DFT results

Formula & Space group & System & Method & Remark & Result & expt. \\
\hline
hexagonal MnCoGe & P63/mmc & - & GGA-PBEsol & - & electronic DOS in a window of about ±0.4 eV centered on the Fermi energy 0.789 states/eV per atom; spin polarization ratio near the Fermi energy -11.99 %; largest atomic spin magnetic moment 2.502 μ_B & ordered moment 2.4 μB (hexagonal Ni2In-type, for Mn, NMR) \\
In2GaP3 & Pmm2 & Ge substituting for P (site 4 of 4), 1 in 12 & vdW-DF-C09 & doubtful: it includes the strain energy of another functional's geometry & substitution energy 1.31 eV & - \\
BiIn2SbTe6 & Cm & neutral Cu interstitial, 30-atom cell, from the pure elements & rVV10 & - & formation energy 0.49 eV & - \\
Ti$_3$Mo$_2$Zn & - & (101) surface slab, approximately 9 Å thick, {310} in cubic notation, with vanadium replacing the outermost titanium & GGA-PBEsol & - & electronic DOS in a window of about ±0.2 eV centered on the Fermi energy 1.106 states/eV per atom & - \\
V$_2$NbMoS$_8$ & No. 44 & Cd substitutional on vanadium, 1 in every 4 substituted & HSE06+D3(BJ) & doubtful: the cells may be in different spin or electronic states, so their differences needn't come from the stated change & electronic DOS in a window of about ±0.4 eV centered on the Fermi energy 0.209 states/eV per atom; spin polarization ratio near the Fermi energy 8.67 % & - \\
Cd$_5$ZnS$_6$ & No. 6 & - & DD-RSH-CAM & - & computed largest energy gap near the Fermi level 2.767 eV; computed energy separation between the highest filled and lowest empty states 2.767 eV & - \\
Au1 Cl2 K1 & P6$_{3}$/mmc, hexagonal & - & WC & doubtful: it includes the strain energy of another functional's geometry & formation energy from the elements -1.07 eV/atom & - \\
CoBiAsO$_5$ & No. 2 & Mg substitutional on Bi, 1 in every 4 substituted & r²SCAN & - & net μ$_{spin}$ per cell 13 μ_B; largest atomic spin magnetic moment 2.800 μ_B & - \\